DFT-HSE06 gives CaAs2O6 in C2/c a theoretical Eg (direct) of 4.89 eV and a theoretical fundamental gap including spin–orbit effects of 4.89 eV.
r2SCAN+rVV10 gives C21H14BrClN2 in P-1 a theoretical Eg (direct) of 3.36 eV.
DFT-HSE06 gives C8H15F3N4O4 in P2_1 a theoretical Eg (direct) of 6.58 eV and a theoretical fundamental gap including spin–orbit effects of 6.57 eV.
r2SCAN+rVV10 predicts that Bi2TeSe2 in Immm has a theoretical Eg (direct) of 0.48 eV and a theoretical fundamental gap including spin–orbit effects of 0.00 eV. Experimentally, Bi2TeSe2 (alloy, R-3m) has a band gap of 0.25 eV (ARPES at 10-80 K).
DFT-HSE06 predicts that AgScSnSeS2 in Cmcm has a theoretical Eg (direct) of 2.10 eV, a theoretical fundamental gap including spin–orbit effects of 1.32 eV and a theoretical smallest same-k valence-to-conduction gap with SOC of 2.06 eV.
DFT-HSE06 predicts that PtIr2(NH3)10Cl10 in C2/m has a theoretical Eg (direct) of 1.88 eV, a theoretical fundamental gap including spin–orbit effects of 1.67 eV and a theoretical smallest same-k valence-to-conduction gap with SOC of 1.67 eV.
r2SCAN+U gives K2CePuO4 in P2/m a theoretical Eg (direct) of 0.85 eV and a theoretical fundamental gap including spin–orbit effects of 0.75 eV.
DFT-HSE06 predicts that LaCrO4F in C2/m has a theoretical Eg (direct) of 4.12 eV and a theoretical fundamental gap including spin–orbit effects of 3.94 eV.